DFT results

* AlPSr [P4/nmm, #129]: SevenNet-l3i5 (machine-learned potential) minimum optical phonon frequency ω_min at the Γ point (imaginary modes negative) 51.85 cm-1
* Ti3C2Si [P63/mmc], +1.5% biaxial strain in the (11-20) plane, other dimensions held: PET-MAD-S 1.6 (machine-learned potential) energy relative to the unstrained structure 7.154 meV/atom, avg. in-plane stress (+ = tension) 6.104 GPa
* fluorite-type cobalt disilicide [Fm-3m, #225], biaxial ε_∥ = +1.6%, (001) plane: PET-MAD-S 1.6 (machine-learned potential) atomic volume 12.6 Å^3/atom [observed: unstrained CoSi2 (Fm-3m): volume 12.87 Å³/atom (diffraction)]
* ordered Ta0.5Nb0.5O2 [Cmmm, #65]: DFT (PBEsol) average DOS within approximately ±0.2 eV of the Fermi level 0.464 states/eV per atom
* Ge2O8SiZr [Pmm2, #25]: PBE+D3(BJ) computed band gap 2.44 eV
* CoMn2O6W [R3, #146]: DFT (r2SCAN) maximum site-projected spin moment 4.480 μ_B
* ordered Ga0.75Al0.25As0.75Sb0.25 [Cm, #8], [001] axis strained by +1.6%, remaining dimensions unchanged: HSE06@PBE computed band gap 0.89 eV
* AuInO2 [P4mm, #99]: PBE+D3(BJ) ρ 9.519 g/cm^3, ⟨d_NN⟩ 2.203 Å, cell length a 4.273 Å, length of lattice vector c 3.284 Å, mean bond length between the In site and its 4 nearest neighbours 2.310 Å
* PbSe2Zn, two-dimensional structure, in-plane ε_xx = ε_yy = +4.5%: PET-OMat-S+D3(BJ) (machine-learned potential) (remark: without LO-TO splitting) maximum zone-center phonon frequency (no LO-TO splitting) 206 cm-1
* FeLaZn2 [P4/mmm, #123]: PET-OMat-S (machine-learned potential) (remark: not the ground state; without LO-TO splitting) maximum zone-center phonon frequency (no LO-TO splitting) 202 cm-1
* CaF2I2Mg [R-3m, #166]: PET-MAD-S 1.6+D3(BJ) (machine-learned potential) (remark: without LO-TO splitting) maximum zone-center phonon frequency (no LO-TO splitting) 431 cm-1
* ordered Sr0.5Ca0.5WO3 [P4/mmm, #123]: DFT (PBE) (remark: doubtful: it includes the strain energy of another functional's geometry) enthalpy of formation -2.41 eV per atom
* Ge2IN [Pmn21, #31]: DFT (LDA) bulk modulus B 32 GPa
* InS, sheet, +1.2% uniaxial strain along a shortest lattice vector: PBE+D3(BJ)+SOC energy relative to the unstrained structure 0.773 meV/atom, 2D uniaxial stress σ (positive in tension) 0.615 N/m
* MAX-phase CGaMo2, biaxial ε_∥ = +1.5%, (0001) plane: DFT (PBEsol) average DOS within approximately ±0.2 eV of the Fermi level 0.569 states/eV per atom, energy relative to the unstrained structure 3.223 meV/atom, avg. in-plane stress (+ = tension) 3.113 GPa
* carbon [Fmmm, #69], sheared by +3% between the [010] and [001] axes: rVV10 energy relative to the unstrained structure -0.054 meV/atom, shear stress -0.069 GPa
* ordered Mg0.25Zn0.75O [Cm, #8]: DFT (r2SCAN) computed band gap 1.92 eV [observed: Mg0.25Zn0.75O (alloy, P63mc): band gap 3.83 eV (film, optical absorption)]
* Si2GeO6 [C222], +1.2% biaxial strain in the (100) plane: HSE06@PBE computed band gap 6.23 eV
* Br7Ga4 [R-3m, #166]: DFT (PBEsol) effective mass of electrons 0.47 m₀
* GeSe6SiSn [P2, #3]: MACE-MPA-0 (machine-learned potential) atomic volume 38.2 Å^3/atom
* NiPd2RuSi4 [Pm, #6], +1.2% [100] uniaxial strain: DFT (PBEsol) distance from Ni to its farthest first-shell neighbor 2.431 Å, mean transverse strain ε_trans -0.478 %
* ordered Si2.5Ge0.5N4 [Pm, #6], biaxial ε_∥ = -1.6%, (100) plane: SevenNet-l3i5 (machine-learned potential) atomic volume 10.7 Å^3/atom
* alpha-germanium monosulfide, -2% [001] uniaxial strain: rev-vdW-DF2 (remark: doubtful: the k-points may have missed a band edge, or a crossing of bands) hole effective mass m_h* harmonically averaged over directions 0.441 m₀ [observed: unstrained GeS (orthorhombic layered, Pnma): hole mass 2.44 m_e (along c, 77 K, ARPES)]
* As2BiGa3 [I-4m2, #119]: DFT (PBE) (remark: without LO-TO splitting) maximum zone-center phonon frequency (no LO-TO splitting) 229 cm-1